DFT results

Calculations on Zr substituting for Sr in SrNiSn3 (space group I4mm) (1 in 5) with r²SCAN yield a D(E) averaged from about 0.4 eV below to about 0.4 eV above E<sub>F</sub> of 0.383 states/eV per atom.
With HSE06, we obtain for substitutional P on the Se site in Bi<sub>3</sub>SeS<sub>3</sub> (space group No. 11) (1 of 4 replaced) a D(E) averaged from about 0.4 eV below to about 0.4 eV above E<sub>F</sub> of 0.218 states/eV per atom.
Calculations on Bi substituting for Pt in B20 PtAl (space group P213) (1 in 16) with r2SCAN+SOC yield a D(E) averaged from about 0.4 eV below to about 0.4 eV above E<sub>F</sub> of 0.233 states/eV per atom.
With HSE06, we obtain for substitutional Mo on the Hf site (site 1 of 3) in Hf<sub>5</sub>Zn (space group No. 65) (1 of 30 replaced) a D(E) averaged from about 0.4 eV below to about 0.4 eV above E<sub>F</sub> of 0.745 states/eV per atom.
Calculations on substitutional Hg on the In site (site 1 of 2) in Pd<sub>12</sub>CuIn<sub>3</sub> (space group No. 123) (1 of 6 replaced) with vdW-DF-cx yield a D(E) averaged from about 0.4 eV below to about 0.4 eV above E<sub>F</sub> of 0.832 states/eV per atom.
Calculations on Nb<sub>11</sub>ReAl<sub>4</sub> (space group No. 71) (close dopant pair) with PBEsol yield a D(E) averaged from about 0.4 eV below to about 0.4 eV above E<sub>F</sub> of 1.109 states/eV per atom and a defect pairing energy (negative when pairing is favourable) of -0.019 eV.
Calculations on Sb substituting for P in CaFeIrP2 (space group I-4m2) (1 in 10) with optPBE-vdW yield a D(E) averaged from about 0.4 eV below to about 0.4 eV above E<sub>F</sub> of 0.455 states/eV per atom.
With r2SCAN+SOC, we obtain for Ta substituting for W in WMo2Cr (space group P4mm) (1 in 8) a D(E) averaged from about 0.4 eV below to about 0.4 eV above E<sub>F</sub> of 0.549 states/eV per atom.
With r2SCAN+SOC, we obtain for substitutional Ga on the Sn site in SrMg<sub>2</sub>SnSi (space group No. 107) (1 of 5 replaced) a D(E) averaged from about 0.4 eV below to about 0.4 eV above E<sub>F</sub> of 0.293 states/eV per atom.
With r²SCAN, we obtain for Ba<sub>2</sub>SnAl (space group No. 8) a D(E) averaged from about 0.4 eV below to about 0.4 eV above E<sub>F</sub> of 0.646 states/eV per atom.
With HSE06, we obtain for substitutional Ta on the Nb site (site 1 of 3) in Nb<sub>3</sub>WSi<sub>2</sub>C<sub>6</sub> (space group No. 156) (1 of 9 replaced) a D(E) averaged from about 0.4 eV below to about 0.4 eV above E<sub>F</sub> of 0.312 states/eV per atom.
In experiments on PrVO3 (P21/c), the ordered moment is 1.62 μB (single crystal, for Pr, 10 K, single-crystal neutron diffraction). Calculations on PrVO3 (space group Pm-3m) with PBEsol yield a D(E) averaged from about 0.4 eV below to about 0.4 eV above E<sub>F</sub> of 1.524 states/eV per atom, an electron spin polarization in an energy window around E<sub>F</sub> of 68.91 % and a max. atomic spin moment m<sub>s</sub> of 2.113 μ_B.
With r²SCAN, we obtain for PtPd4Ag3Au (space group Imm2) a D(E) averaged from about 0.4 eV below to about 0.4 eV above E<sub>F</sub> of 0.639 states/eV per atom and a ΔE<sub>mix</sub> vs. I4/mmm PtPd<sub>4</sub>Ag<sub>4</sub> and I4/mmm PtPd<sub>4</sub>Au<sub>4</sub> of -8.667 meV per atom.
Calculations on a neutral Ba vacancy in BaSi (space group Pnma) (32-atom cell) with r²SCAN yield a D(E) averaged from about 0.4 eV below to about 0.4 eV above E<sub>F</sub> of 0.387 states/eV per atom.
Calculations on Zr<sub>2</sub>TaGe<sub>2</sub> (space group No. 127) with PBEsol yield a D(E) averaged from about 0.4 eV below to about 0.4 eV above E<sub>F</sub> of 0.482 states/eV per atom.
Calculations on substitutional Co on the Ir site in Ba<sub>2</sub>Ir<sub>3</sub>O<sub>9</sub> (space group No. 197) (1 of 6 replaced) with HSE06 (remark: doubtful: the cells may be in different spin or electronic states, so their differences needn't come from the stated change) yield a D(E) averaged from about 0.4 eV below to about 0.4 eV above E<sub>F</sub> of 0.046 states/eV per atom.
With HSE12s, we obtain for Sc3As2S (space group C2/m) a D(E) averaged from about 0.4 eV below to about 0.4 eV above E<sub>F</sub> of 0.252 states/eV per atom.
With vdW-DF3-opt2, we obtain for substitutional Pt on the Au site in NiAu<sub>2</sub>In (space group No. 123) (1 of 16 replaced) a D(E) averaged from about 0.4 eV below to about 0.4 eV above E<sub>F</sub> of 0.462 states/eV per atom.
With r2SCAN+rVV10, we obtain for Pd<sub>13</sub>Al<sub>9</sub> (space group No. 164) a D(E) averaged from about 0.4 eV below to about 0.4 eV above E<sub>F</sub> of 0.296 states/eV per atom.
Calculations on a neutral Ni monovacancy (site 1 of 2) in HfTaNi<sub>6</sub> (space group No. 187) (periodic cell with 24 atoms) with r²SCAN yield a D(E) averaged from about 0.4 eV below to about 0.4 eV above E<sub>F</sub> of 0.447 states/eV per atom.
Calculations on LaPt2Ge (space group Pnma) with PBEsol yield a D(E) averaged from about 0.4 eV below to about 0.4 eV above E<sub>F</sub> of 0.379 states/eV per atom.
Calculations on substitutional Zr on the Al site in Co<sub>2</sub>AlSi<sub>2</sub> (space group No. 164) (1 of 9 replaced) with optB88-vdW yield a D(E) averaged from about 0.4 eV below to about 0.4 eV above E<sub>F</sub> of 0.318 states/eV per atom.
Calculations on Cu substituting for Mg in AlB2-type MgB2 (space group P6/mmm) (4.17% Cu) with PBEsol (remark: doubtful: the k-mesh, or the interpolation on it, may be too coarse) yield a D(E) averaged from about 0.4 eV below to about 0.4 eV above E<sub>F</sub> of 0.221 states/eV per atom.
With r²SCAN, we obtain for a neutral Mn monovacancy (site 2 of 2) in Mn<sub>3</sub>CuAl<sub>4</sub> (space group No. 123) (periodic cell with 32 atoms) a D(E) averaged from about 0.4 eV below to about 0.4 eV above E<sub>F</sub> of 0.418 states/eV per atom, an electron spin polarization in an energy window around E<sub>F</sub> of -19.69 %, a total spin magnetic moment of the cell of 30.27 μ_B and a max. atomic spin moment m<sub>s</sub> of 3.147 μ_B.
With MVS, we obtain for substitutional Ag on the Au site in AuCu<sub>2</sub> (space group No. 139) (11.1% Ag doping) (remark: doubtful) a D(E) averaged from about 0.4 eV below to about 0.4 eV above E<sub>F</sub> of 0.247 states/eV per atom.
With r²SCAN, we obtain for RhZn<sub>15</sub> (space group No. 149) a D(E) averaged from about 0.4 eV below to about 0.4 eV above E<sub>F</sub> of 0.225 states/eV per atom.
With r2SCAN+rVV10, we obtain for HfCo<sub>2</sub>BGe (space group No. 107) a D(E) averaged from about 0.4 eV below to about 0.4 eV above E<sub>F</sub> of 0.442 states/eV per atom.
Calculations on SnGeSi (space group P-3m1) with MN15-L yield a D(E) averaged from about 0.4 eV below to about 0.4 eV above E<sub>F</sub> of 0.215 states/eV per atom.
With HSE06, we obtain for Al substituting for Zn (site 1 of 3) in Sr2Pt3Zn4In (space group C222) (1 in 12) a D(E) averaged from about 0.4 eV below to about 0.4 eV above E<sub>F</sub> of 0.342 states/eV per atom.
With PBEsol, we obtain for substitutional Li on the Au site in Co<sub>2</sub>AuSi<sub>4</sub> (space group No. 166) (1 of 4 replaced) a D(E) averaged from about 0.4 eV below to about 0.4 eV above E<sub>F</sub> of 0.398 states/eV per atom.
With PBEsol, we obtain for FeCo3Ni (space group R3m) a D(E) averaged from about 0.4 eV below to about 0.4 eV above E<sub>F</sub> of 1.197 states/eV per atom, an electron spin polarization in an energy window around E<sub>F</sub> of -44.70 % and a max. atomic spin moment m<sub>s</sub> of 2.320 μ_B.
With HISS, we obtain for substitutional Sb on the As site in Th3P4-type Pa<sub>3</sub>As<sub>4</sub> (1 of 16 replaced) a D(E) averaged from about 0.4 eV below to about 0.4 eV above E<sub>F</sub> of 0.841 states/eV per atom.